Calculated properties

Q: What does PBEsol give for orthorhombic HfZrTi2O8 (space group C222)?
A: The volume is 13 Å^3/atom.

Task: estimate the PET-OMAD-S (machine-learned potential) result for Sr3P4 (space group Fdd2).
Answer: volume 25 Å^3/atom
Measurements on it find a volume of 25.90 Å³/atom (diffraction).

Q: What does optB86b-vdW give for aluminum antimonide?
A: The volume is 30 Å^3/atom.
As measured, it has a volume of 28.86 Å³/atom (diffraction).

Task: estimate the PBE result for bcc magnesium.
Answer: volume 23 Å^3/atom
When Mg (P63/mmc) is measured, the volume is 23.79 Å³/atom (diffraction).

Q: What does PBE give for AlAsO4 (space group P3121)?
A: The volume is 15 Å^3/atom.
In experiments on it, the volume is 13.61 Å³/atom (173 K, diffraction).

Q: What does vdW-DF-cx give for tetragonal zirconium diselenide (space group P42/nmc)?
A: The volume is 24 Å^3/atom.

Task: estimate the rev-vdW-DF2 result for monoclinic NbW3Se5Te3 (space group Cm).
Answer: volume 23 Å^3/atom

Q: What does LAK give for TaNbCN (space group P4/mmm) (+2.4% biaxial strain in the (001) plane)?
A: The volume is 12 Å^3/atom.

Q: What does PET-OMAD-S (machine-learned potential) give for hexagonal zinc telluride (space group P6222)?
A: The volume is 25 Å^3/atom.
Experiment gives ZnTe (F-43m) a volume of 28.08 Å³/atom (diffraction).

Task: estimate the PET-OMat-S (machine-learned potential) result for cubic Sr2CaMoO6 (space group Fm-3m).
Answer: volume 14 Å^3/atom
Experiment gives Sr2CaMoO6 (P21/c) a volume of 13.79 Å³/atom (diffraction).

Task: estimate the PBE result for CuInO2 (space group P4mm) (at 8 GPa).
Answer: volume 12 Å^3/atom
When CuInO2 (R-3m) at ambient pressure is measured, the volume is 13.60 Å³/atom (diffraction).

Q: What does EAM (force field) give for CoCu3Al8 (space group C2)?
A: The volume is 16 Å^3/atom.